DFT results

[r²SCAN+D3(BJ)] indium(II) telluride [C2/m]: length of lattice vector a = 7.487 Å, lattice parameter b = 4.327 Å, unit-cell parameter c = 9.261 Å, ρ = 5.573 g/cm^3, mean NN distance = 2.813 Å, average distance from Te to its 3 nearest neighbors = 2.850 Å; vs experiment: InTe (tetragonal, I4/mcm): density 6.29 g/cm³
[HSE06] MnBa₂As₂O₈ [P1̄]: length of lattice vector a = 5.389 Å, lattice parameter b = 5.934 Å, unit-cell parameter c = 7.165 Å
[GGA-PBEsol] AuCu3-type uranium trialuminide, Si incorporated on the Al sublattice, 1 in 24 (remark: not the ground state): length of lattice vector a = 4.207 Å, average distance from the impurity site to the 12 nearest atoms = 2.964 Å, per-atom volume change ΔV/V_0 = -0.728 %
[r²SCAN] Pb₂AlNaO₆ [R3], Li incorporated on the Na sublattice, 1 in 4: length of lattice vector a = 5.377 Å, unit-cell parameter c = 14.42 Å, average distance from the impurity site to the 6 nearest atoms = 2.287 Å, per-atom volume change ΔV/V_0 = -1.393 %
[GGA-PBEsol] NbBiBa₂O₆ [C2/c], Ca incorporated on the Ba sublattice (site 2 of 2), 1 in 8: length of lattice vector a = 8.419 Å, lattice parameter b = 8.586 Å, unit-cell parameter c = 8.489 Å, average distance from the impurity site to the 8 nearest atoms = 2.742 Å, per-atom volume change ΔV/V_0 = -0.869 %
[r²SCAN] Co₃Ru₃NbTa [P4̄m2], Ir incorporated on the Ru sublattice (next to 4 Co, 4 Nb and 4 Ru), 8.33% Ir: length of lattice vector a = 3.767 Å, unit-cell parameter c = 7.451 Å, average distance from the impurity site to the 12 nearest atoms = 2.683 Å, per-atom volume change ΔV/V_0 = 0.103 %
[r²SCAN] SrAg8Ga4 [P-1], In substituting for Ag (10-fold site), 1 in 16: length of lattice vector a = 5.336 Å, lattice parameter b = 7.210 Å, unit-cell parameter c = 7.210 Å, average distance from the impurity site to the 10 nearest atoms = 2.922 Å, per-atom volume change ΔV/V_0 = 1.471 %
[r²SCAN] AuK₂P [Cmcm], Pb incorporated on the Au sublattice, 1 in 8: length of lattice vector a = 9.905 Å, lattice parameter b = 7.578 Å, unit-cell parameter c = 6.059 Å, average distance from the impurity site to the 2 nearest atoms = 2.749 Å, per-atom volume change ΔV/V_0 = 1.324 %
[r²SCAN] Cu2NiZnTe4 [I-42m], Se substituting for Te, 1 in 16: length of lattice vector a = 5.844 Å, unit-cell parameter c = 11.68 Å, average distance from the impurity site to the 4 nearest atoms = 2.377 Å, per-atom volume change ΔV/V_0 = -1.321 %
[r²SCAN] CoRaO₆At [P312]: length of lattice vector a = 5.192 Å, unit-cell parameter c = 6.050 Å
[r²SCAN] CaLu2O4 [Cmcm]: length of lattice vector a = 3.232 Å, lattice parameter b = 10.74 Å, unit-cell parameter c = 10.74 Å
[r²SCAN] β-mercury(II) sulfide, Cl incorporated on the S sublattice, 12.5% Cl: length of lattice vector a = 6.004 Å, average distance from the impurity site to the 4 nearest atoms = 2.875 Å, per-atom volume change ΔV/V_0 = 3.849 %
[GGA-PBEsol] NbTaLi₂O₆ [Pmm2], P incorporated on the O sublattice (next to 1 Nb), 1 in 18: length of lattice vector a = 3.835 Å, lattice parameter b = 7.768 Å, unit-cell parameter c = 4.303 Å, d_avg (doped site to nearest atom) = 2.361 Å, per-atom volume change ΔV/V_0 = 3.730 %
[r²SCAN] MoSnSe₄, Te incorporated on the Se sublattice (next to 2 Mo and 1 Sn) in a sheet, 1 in 24: length of lattice vector a = 3.459 Å, lattice parameter b = 6.608 Å, thickness t measured between outermost atomic centres = 3.599 Å, average distance from the impurity site to the 3 nearest atoms = 2.837 Å, relative variation of the area per atom = 0.657 %
[r²SCAN] Sn2Ge7Si3 [Cm], Al substituting for Si (next to 2 Ge and 2 Si), 11.1% Al: length of lattice vector a = 15.21 Å, lattice parameter b = 4.048 Å, unit-cell parameter c = 9.738 Å, average distance from the impurity site to the 4 nearest atoms = 2.504 Å, per-atom volume change ΔV/V_0 = 0.413 %
[GGA-PBEsol] Au₂Sr₃Ge₂, film with its surfaces parallel to the (001) planes, about 14 Å thick (on the ordered crystal's own axes): length of lattice vector a = 4.658 Å, lattice parameter b = 11.29 Å, mean NN distance = 2.816 Å, thickness t measured between outermost atomic centres = 12.65 Å
[r²SCAN] ZnAu₃Y₄ [P4/mmm]: length of lattice vector a = 3.590 Å, unit-cell parameter c = 14.22 Å, ρ = 9.164 g/cm^3, mean NN distance = 3.086 Å, average distance from Au to its 8 nearest neighbors = 3.103 Å
[r²SCAN] Ta₂BaNaO₆ [C2/m], S incorporated on the O sublattice (site 2 of 2), 1 in 18: length of lattice vector a = 7.985 Å, lattice parameter b = 8.356 Å, unit-cell parameter c = 4.023 Å, average distance from the impurity site to the 2 nearest atoms = 2.320 Å, per-atom volume change ΔV/V_0 = 3.018 %
[HSE06] Bi₂FeF₈ [C2/m]: length of lattice vector a = 9.987 Å, lattice parameter b = 7.340 Å, unit-cell parameter c = 4.774 Å, ρ = 6.319 g/cm^3, mean NN distance = 2.106 Å, lattice angle β of the conventional cell = 110.0 deg
[r²SCAN] Ni4Cu3In3 [P-3m1]: length of lattice vector a = 4.143 Å, unit-cell parameter c = 10.06 Å
[r²SCAN] ZrSc₂BaO₆ [Pmn2₁], Y incorporated on the Ba sublattice, 1 in 4: length of lattice vector a = 7.928 Å, lattice parameter b = 5.787 Å, unit-cell parameter c = 5.536 Å, average distance from the impurity site to the 8 nearest atoms = 2.489 Å, per-atom volume change ΔV/V_0 = -1.814 %
[r²SCAN] Al5N4P [I-4m2]: length of lattice vector a = 3.254 Å, unit-cell parameter c = 22.69 Å
[r²SCAN] Co₈Nb₃Ti [P3m1], Ta incorporated on the Nb sublattice (next to 12 Co and 4 Nb), 1 in 9 (remark: doubtful): length of lattice vector a = 4.784 Å, unit-cell parameter c = 7.780 Å, average distance from the impurity site to the 16 nearest atoms = 2.833 Å, per-atom volume change ΔV/V_0 = -0.091 %
[r²SCAN] IrTiGe [P6̄2c], Zr incorporated on the Ti sublattice, 1 in 12: length of lattice vector a = 6.879 Å, unit-cell parameter c = 6.865 Å, average distance from the impurity site to the 15 nearest atoms = 3.027 Å, per-atom volume change ΔV/V_0 = 0.990 %
[r²SCAN] Zn₇Ag₂ [P3̄1m], Cd incorporated on the Ag sublattice, 1 in 6: length of lattice vector a = 4.865 Å, unit-cell parameter c = 6.613 Å, average distance from the impurity site to the 12 nearest atoms = 2.821 Å, per-atom volume change ΔV/V_0 = 1.410 %
[r²SCAN] KAuC2 [C2/m]: length of lattice vector a = 6.013 Å, lattice parameter b = 6.013 Å, unit-cell parameter c = 5.194 Å, ρ = 4.600 g/cm^3, mean NN distance = 1.882 Å, average distance from K to its 8 nearest neighbors = 3.070 Å
[GGA-PBEsol] Al₂CoFe [P4/mmm], Ir incorporated on the Co sublattice, 1 in 8: length of lattice vector a = 4.037 Å, unit-cell parameter c = 2.826 Å, average distance from the impurity site to the 8 nearest atoms = 2.513 Å, per-atom volume change ΔV/V_0 = 1.370 %
[HSE06] La₂MgGeO₆ [R3̄], C incorporated on the Ge sublattice, 1 in 4: length of lattice vector a = 5.523 Å, unit-cell parameter c = 13.52 Å, average distance from the impurity site to the 6 nearest atoms = 2.029 Å, per-atom volume change ΔV/V_0 = 2.017 %
[GGA-PBEsol] Au6Ag5In, (001) film, about 12 Å thick ({110} on the underlying tetragonal axes): length of lattice vector a = 4.133 Å, lattice parameter b = 8.169 Å, mean NN distance = 2.847 Å, thickness t measured between outermost atomic centres = 10.29 Å
[r²SCAN+D3(BJ)] Bi₃Se₄ [R3̄m], S incorporated on the Se sublattice (6-fold site), 1 in 16: length of lattice vector a = 4.309 Å, unit-cell parameter c = 37.81 Å, average distance from the impurity site to the 6 nearest atoms = 3.019 Å, per-atom volume change ΔV/V_0 = -0.716 %
[GGA-PBEsol] KCeSiS4 [P21/m]: length of lattice vector a = 6.420 Å, lattice parameter b = 6.463 Å, unit-cell parameter c = 8.693 Å, lattice angle β of the conventional cell = 107.5 deg; vs experiment: a = 6.492, b = 6.562, c = 8.64 Å (diffraction, on the paper's own axes)
[r²SCAN] Cu₂ScMg [Fm3̄m], Cd incorporated on the Mg sublattice, 1 in 8: length of lattice vector a = 6.347 Å, average distance from the impurity site to the 8 nearest atoms = 2.776 Å, per-atom volume change ΔV/V_0 = -0.022 %